Simulation summary

1. orthorhombic CaMgO2 (Pmmn), (001) biaxial strain, ε = +0.8%: BLYP V/N 12.3 Å³/atom
2. SiSe2 (I-42d), +2.4% biaxial strain in the (001) plane: DFT-PBEsol strain-induced change in total energy 1.477 meV/atom, average in-plane stress (tensile positive) 0.445 GPa
3. orthorhombic Al2S3 (Imm2), in the Al2Se3 lattice: DFT-PBEsol calculated smallest valence-to-conduction band gap at the same k-point 2.095 eV; vs experiment: unstrained Al2S3 (P61): band gap = 4.1 eV
4. hexagonal ZrNi2Zn3 (P6/mmm): DFT-r2SCAN lattice parameter a 4.880 Å, c lattice constant 4.067 Å, mass density 8.012 g/cc, average nearest-neighbor distance ⟨dNN⟩ 2.514 Å
5. Rb3LaBr6 (C2/m): WC (remark: doubtful: it includes the strain energy of another functional's geometry) formation energy from the elements -1.98 eV atom⁻¹
6. TiMoSe3Te (P3m1): rev-vdW-DF2 lowest q = 0 optical phonon frequency ν_opt (minus sign if imaginary) 23.39 cm^-1
7. Ga5B3P8 (R3m): DFT-r2SCAN hole effective mass (harmonic mean over directions) 0.250 m₀
8. tetragonal ordered In0.5Ga0.375Al0.125As (P-4m2): DFT-r2SCAN lowest q = 0 optical phonon frequency ν_opt (minus sign if imaginary) 36.54 cm^-1, isotropic average of the lattice thermal conductivity tensor at room temperature 17.52 W m-1 K-1, κL perpendicular to c at room temperature 19.88 W m-1 K-1, lattice thermal conductivity in the c direction at room temperature 12.82 W m-1 K-1, Tr(κL)/3 at room temperature with zero isotopic mass variance 17.60 W m-1 K-1
9. Be3Zn2SeTe4 (R3m), -0.75% uniaxial strain along [11-20]: r2SCANh calculated VBM–CBM gap 2.24 eV
10. NaCl-type CdS, uniaxial strain ∥ [001]: +3%: vdW-DF-C09 V/N 20.3 Å³/atom; vs experiment: unstrained CdS (F-43m): volume = 24.81 Å³/atom (diffraction)
11. rhombohedral ordered In0.2Ga0.8P (R3m): DFT-PBEsol effective mass of electrons 0.13 m₀
12. orthorhombic CoAu2CuSn2 (Immm), uniaxial strain ∥ [100]: +0.75%: AM05 (remark: not the ground state) mean density of states in a window of roughly ±0.2 eV centred on EF 0.656 states/eV per atom, spin polarisation near the Fermi level -35.05 %, largest local magnetic moment (spin contribution) 0.878 μB